K2Si2O5 (Cc) by vdW-DF2 => cell length a 16.595 Å, b lattice parameter 11.433 Å, cell length c 10.086 Å, β angle 115.90 degrees
Ge, single point on the r2SCAN geometry by evGW0 => calculated band gap 0.84 eV
Pd2ZrIn (Fm-3m) by B3LYP => volume 18.5 Å^3/atom
Ti2GeC MAX phase by r2SCAN+D3 => stiffness matrix element C33 328 GPa, stiffness matrix element C44 133 GPa, stiffness matrix element C66 115 GPa
CdI2-type GeI2 (P-3m1) by rev-vdW-DF2 => formation energy -0.35 eV atom⁻¹; vs measured: formation enthalpy = -92 kJ/mol (298 K)
rutile ZnF2 by HSE06+D3 => isotropic shear modulus 38.2 GPa, isotropic Young's modulus 103 GPa, aggregate Poisson's ratio 0.350, stiffness matrix element C11 131 GPa, stiffness matrix element C12 103 GPa, stiffness matrix element C13 93.5 GPa; vs measured: shear modulus = 39.4 GPa, Poisson's ratio = 0.334 (rutile, 296 K, Hill average from single-crystal elastic constants, ultrasonic pulse), C11 = 125.5 GPa, C12 = 91.8 GPa, C13 = 83 GPa
L21 Ru2TiSi by rev-vdW-DF2 => cell length a 5.972 Å; vs measured: a = 5.96 Å (L2_1, powder, XRD Rietveld refinement)
Na2SiO3 (Cmc2_1) by rev-vdW-DF2 => formation energy -2.46 eV atom⁻¹; vs measured: formation enthalpy = -1554.9 kJ/mol (298 K)